{"compound": "NbSn2S2Se4", "space_group": "P3m1", "system": "+2.4% biaxial strain in the (0001) plane", "method": "SCAN+rVV10", "average volume per atom [Å³ per atom]": 24}
{"compound": "Mg1 Pb2 Se3", "space_group": "Immm", "method": "MACE-MPA-0 (machine-learned potential)", "average volume per atom [Å³ per atom]": 27}
{"compound": "Mo2 W1", "space_group": "P-1", "system": "at 10 GPa", "method": "r2SCAN", "unit cell dimension a [Å]": 2.709, "b-axis length [Å]": 5.189, "c-axis lattice parameter [Å]": 6.811, "density [g/cm3]": 13.60, "avg. NN distance r_NN [Å]": 2.705, "distance from molybdenum to the closest atom in its first coordination shell [Å]": 2.704}
{"compound": "Sr1 Te3", "space_group": "P-421m", "method": "GAM", "elastic stiffness constant C13 [GPa]": 5.37, "elastic stiffness constant C33 [GPa]": 31.14, "elastic stiffness constant C44 [GPa]": 3.96, "Poisson's ratio (Hill)": 0.323, "longitudinal wave velocity of the polycrystalline aggregate [km/s]": 2.309, "polycrystalline transverse sound velocity [km/s]": 1.181}
{"compound": "Cu1 Ge1 P3 Si1", "space_group": "Cm", "method": "r2SCAN", "distance from germanium to the closest atom in its first coordination shell [Å]": 2.272, "longest center-to-vertex distance in the Ge coordination polyhedron [Å]": 2.443}
{"compound": "TaSi3C4", "space_group": "R3m", "method": "SevenNet-l3i5 (machine-learned potential)", "elastic stiffness constant C44 [GPa]": 62.16, "Poisson's ratio (Hill)": 0.288, "longitudinal wave velocity of the polycrystalline aggregate [km/s]": 7.425, "polycrystalline transverse sound velocity [km/s]": 4.053, "Debye temperature (elastic) [K]": 597.8}
{"compound": "Au4 In3 Sb2 Sn3", "space_group": "R3m", "system": "+1% biaxial strain in the (0001) plane", "method": "PBEsol", "DOS near E_F (about ±0.4 eV) [states/eV per atom]": 0.433, "strain energy [meV atom⁻¹]": 0.483, "average in-plane stress (σ_xx + σ_yy)/2 (tensile > 0) [GPa]": 0.231}
{"compound": "Cu2 Ga1 Mn1 Se4", "space_group": "I-42m", "method": "HSE06", "calculated bandgap [eV]": 0.0}
{"compound": "Co3 Rh1", "space_group": "Imm2", "method": "PBEsol", "remark": "without LO-TO splitting", "highest optical phonon frequency at Γ [cm-1]": 306}
{"compound": "chalcopyrite magnesium silicon nitride", "system": "+2.4% biaxial strain in the (001) plane", "method": "PBEsol", "remark": "without LO-TO splitting", "highest optical phonon frequency at Γ [cm-1]": 858, "lab value": "unstrained MgSiN2 (wurtzite-derived orthorhombic, Pna21): highest zone-centre phonon = 1026 cm⁻¹ (powder, Raman)"}
{"compound": "Cd1 Hg4 Se3 Te2", "space_group": "Cm", "method": "r2SCAN", "formation enthalpy [eV/atom]": -0.3}
{"compound": "Ir5 Rh3", "space_group": "I-4m2", "system": "on the lattice of Rh3Pt5", "method": "r2SCAN", "avg. NN distance r_NN [Å]": 2.736, "mean distance between the iridium site and the 12 closest atoms [Å]": 2.752}
{"compound": "Mo1 Ni5 Ta1 W1", "space_group": "Cm", "method": "LDA", "remark": "doubtful: it includes the strain energy of another functional's geometry", "formation enthalpy [eV/atom]": -0.1}
{"compound": "Hf1 In1 Pd2", "space_group": "P4/mmm", "method": "HSE12s", "calculated bandgap [eV]": 0.0, "lab value": "Hf1 In1 Pd2 (Heusler, Fm-3m): band gap = 0 eV (a metal, no gap)"}
{"compound": "C6H3I2NSe3", "space_group": "P-1", "method": "r2SCAN+D3(BJ)", "average volume per atom [Å³ per atom]": 18}
{"compound": "Nb1 Ru3", "space_group": "I4/mmm", "system": "-1.2% uniaxial strain along [001]", "method": "r2SCAN+rVV10", "DOS near E_F (about ±0.2 eV) [states/eV per atom]": 1.020, "mean Fermi speed [10⁵ m/s]": 4.600, "strain energy [meV atom⁻¹]": 2.005, "uniaxial stress (tension positive) [GPa]": -3.130}
{"compound": "Co3 Ir1 Ni1", "space_group": "Imm2", "system": "+2% biaxial strain in the (010) plane", "method": "PBEsol", "longest center-to-vertex distance in the Ni coordination polyhedron [Å]": 2.604, "ε_⊥ (normal to the (010) plane) [%]": -2.222}
{"compound": "Sr3Au6Zn3AlGa2", "space_group": "F222", "method": "PET-OMAD-S (machine-learned potential)", "average volume per atom [Å³ per atom]": 21}
{"compound": "C5H8S3", "space_group": "C2/c", "method": "LDA", "calculated E_g^dir [eV]": 2.227}
{"compound": "Cu1 Ir2 Zr3", "space_group": "Cmmm", "method": "HSE06", "DOS near E_F (about ±0.2 eV) [states/eV per atom]": 0.382}
{"compound": "copper niobium selenide", "space_group": "I-42m", "method": "M05-2X", "calculated bandgap [eV]": 3.6, "lab value": "Cu3NbSe4 (P-43m): optical gap = 2.17 eV (from a Tauc plot for direct transitions, at an unstated temperature, by diffuse reflectance, on a powder)"}
{"compound": "TaTi5Pt2", "space_group": "P-4m2", "method": "HSE06", "average volume per atom [Å³ per atom]": 16}
{"compound": "Cd2 Fe1 Pt3", "space_group": "P4/mmm", "method": "r2SCAN", "magnetic moment per atom [Bohr magnetons per atom]": 0.6}
{"compound": "Hf4 Ni1 Ta5", "space_group": "P4/mmm", "method": "HSE06", "calculated bandgap [eV]": 0.0}
{"compound": "MnCuCoAl", "space_group": "F-43m", "method": "HSE06", "elastic stiffness constant C44 [GPa]": 114.9, "largest atomic spin magnetic moment [μ_B]": 4.135, "Poisson's ratio (Hill)": 0.239, "longitudinal wave velocity of the polycrystalline aggregate [km/s]": 5.779, "polycrystalline transverse sound velocity [km/s]": 3.385, "Debye temperature (elastic) [K]": 472.0}
{"compound": "Al3 B4 N7", "space_group": "R3m", "method": "PBEsol", "conduction-band effective mass [mₑ]": 0.42}
{"compound": "Ba1 Cs2 F2 Sr1 Te2", "space_group": "P4mm", "system": "at 6 GPa", "method": "PBEsol", "calculated bandgap [eV]": 1.1}
{"compound": "Bi1 K2 Na1", "space_group": "P63/mmc", "method": "r2SCAN+D4", "conduction-band effective mass [mₑ]": 0.10}
{"compound": "Cs3FeS4", "space_group": "I4/mmm", "method": "HSE06", "remark": "not the ground state", "formation enthalpy [eV/atom]": -0.7}
{"compound": "B3 F1 O9 Sr5", "space_group": "Cm", "system": "on the lattice of Ca5B3O9F", "method": "PBEsol", "conduction-band effective mass [mₑ]": 0.59}
{"compound": "Ba1 O8 P2 Si1", "space_group": "C2/m", "method": "PBEsol", "average volume per atom [Å³ per atom]": 12}
{"compound": "As2 K2 Sn1", "space_group": "Ibam", "method": "r2SCAN", "remark": "doubtful", "conduction-band effective mass [mₑ]": 0.19}